Simulation summary

IrSn<sub>2</sub> (Fm-3m, no. 225), (110) surface, 11.2 Å thick film by DFT-PBEsol → surface energy per unit area 1.08 J/m^2
ScInN2 (P4/mmm) by HSE03 → calculated band gap 1.23 eV
PbSnO<sub>2</sub> (I-4m2, no. 119), 2D slab, number of layers: 2 by vdW-DF2 → E<sub>vac</sub> − E<sub>VBM</sub> 4.28 eV
AlOF (Pmmn, no. 59), 2D slab, number of layers: 3 by PBE0@PBE → electron affinity χ 1.54 eV
α-LaC<sub>2</sub>, (110) surface, 5.6 Å thick film by DFT-PBE → surface energy per unit area 0.56 J/m^2
CoPdSi2 (P21/m), (010) surface, 4.9 Å film by DFT-PBE → vacuum work function 4.72 eV
VCr3 (Fm-3m) by DFT-PBEsol → density of states within about 0.4 eV of the Fermi energy 0.599 states/eV per atom, direction-averaged Drude plasma frequency 6.726 eV, direction-averaged resistivity scaling figure of merit (ρ<sub>0λ</sub>) 6.585 10⁻¹⁶ Ω m²
MnReGe<sub>2</sub> (P2<sub>1</sub>, no. 4), (001) surface, 14.4 Å thick film by DFT-r2SCAN → net spin moment 0.61 μ_B/atom
Ta<sub>2</sub>Se<sub>4</sub>S (Cm, no. 8) by MACE-MPA-0 (machine-learned potential) (remark: doubtful: it includes the strain energy of another functional's geometry) → formation energy from the elements -0.64 eV per atom
Ba2SrSn3O9 (P-3m1) by DFT (LDA) → formation energy from the elements -2.62 eV per atom
Zr<sub>2</sub>Hf<sub>2</sub>CN<sub>3</sub> (I4/mmm, no. 139) by WC → density of states within about 0.4 eV of the Fermi energy 0.266 states/eV per atom
IrPdGe<sub>2</sub> (Pmc2<sub>1</sub>, no. 26), (010) surface, 12.4 Å thick film by DFT-r2SCAN → calculated band gap 0.00 eV
GeSiO4 (C2221), (110) surface, 15.2 Å film by HSE06@PBE → calculated band gap 6.01 eV
Si7C (P-4m2), B substituting for C, 1 in 4 by DFT-PBEsol → a-axis length 3.638 angstrom, lattice parameter c 10.53 angstrom, mean distance between the dopant and its 4 nearest neighbours 2.124 angstrom, atomic volume change ΔΩ/Ω<sub>0</sub> 0.898 %
ordered W<sub>0.5</sub>Mo<sub>0.5</sub>STe (P3m1, no. 156) by PBE+D3(BJ) → a-axis length 3.318 angstrom, lattice parameter c 12.80 angstrom
TiMoS<sub>4</sub> (P-6m2, no. 187), neutral S on the Mo site, 24-atom cell, μ<sub>i</sub> = μ<sub>i</sub>(pure element) by PBE+D3(BJ) → formation energy E<sub>f</sub> 5.47 eV
hexagonal Ta<sub>2</sub>N (P-31m, no. 162), substitutional Sb impurity at the Ta site, 5.56% Sb-doped by DFT-PBE → density of states within about 0.4 eV of the Fermi energy 0.400 states/eV per atom
Zr<sub>5</sub>CuSn<sub>3</sub> (P6<sub>3</sub>/mcm, no. 193) by r2SCAN+rVV10+SOC → density of states within about 0.4 eV of the Fermi energy 0.716 states/eV per atom
Bi2Sb2Te5Se (Pm) by PBE+D3(BJ) → mean interatomic distance between tellurium and its 3 nearest neighbouring atoms 3.081 angstrom, mean interatomic distance between selenium and its 3 nearest neighbouring atoms 2.895 angstrom
Sc<sub>12</sub>Ga<sub>4</sub>CN<sub>15</sub> (R3m, no. 160) by SCAN → maximum site-projected spin moment 0.301 μB
HfSiN<sub>2</sub>O (Cm, no. 8) by DFT-PBEsol (remark: doubtful: it includes the strain energy of another functional's geometry) → formation energy from the elements -1.79 eV per atom
MgZn<sub>5</sub>O<sub>6</sub> (P31m, no. 157) by DFT-PBEsol (remark: doubtful) → ε<sub>s</sub> 9.1
L10 PtFe, (110) surface, 7.6 Å thick film by MACE-MPA-0 (machine-learned potential) → surface energy per unit area 2.03 J/m^2
Hf2TiC3 (Immm), (001) surface, 19.1 Å film by DFT-r2SCAN (remark: doubtful: it includes the strain energy of another functional's geometry) → surface energy per unit area 3.82 J/m^2
PdNiSi2 (Pmc21), (010) surface, 17.8 Å film by DFT-PBE → surface energy per unit area 1.70 J/m^2
rock-salt TiC (Fm-3m), (001) surface, 10.8 Å film by DFT (LDA) (remark: doubtful: it includes the strain energy of another functional's geometry) → surface energy per unit area 2.20 J/m^2 [lab value: TiC (Fm-3m): mean surface energy = 1.19 J/m² (polycrystal)]
Nb<sub>2</sub>CP (P6<sub>3</sub>/mmc, no. 194) by DFT-PBEsol → a-axis length 3.263 angstrom, lattice parameter c 11.54 angstrom [lab value: a = 3.28, c = 11.5 Å (powder)]
ordered Ga<sub>0.5</sub>In<sub>0.5</sub>As<sub>0.5</sub>Sb<sub>0.5</sub> (P3m1, no. 156), (11-20) surface, 8.6 Å thick film by DFT-PBEsol → calculated lowest direct band-gap energy E<sub>dir</sub> 1.081 eV
Cd2SbPS6, sheet by RPBE (remark: doubtful) → E<sub>vac</sub> − E<sub>VBM</sub> 6.05 eV
Cd<sub>2</sub>PCl (R3m, no. 160), (11-20) surface, 4.3 Å thick film by r2SCAN+D4 → E<sub>vac</sub> − E<sub>VBM</sub> 5.86 eV
Be<sub>6</sub>MnFeCo<sub>2</sub>Zn<sub>6</sub> (I-42m, no. 121) by DFT (LDA) → ρ 6.860 g/cc, avg. NN distance r<sub>NN</sub> 2.379 angstrom, a-axis length 4.919 angstrom, lattice parameter c 13.51 angstrom, mean interatomic distance between manganese and its 12 nearest neighbouring atoms 2.484 angstrom, mean interatomic distance between iron and its 12 nearest neighbouring atoms 2.479 angstrom
CuPt-ordered InAs<sub>0.5</sub>Sb<sub>0.5</sub> (R3m, no. 160), substitutional Si impurity at the Sb site, 1 of 7 replaced by DFT-PBEsol → density of states within about 0.4 eV of the Fermi energy 0.142 states/eV per atom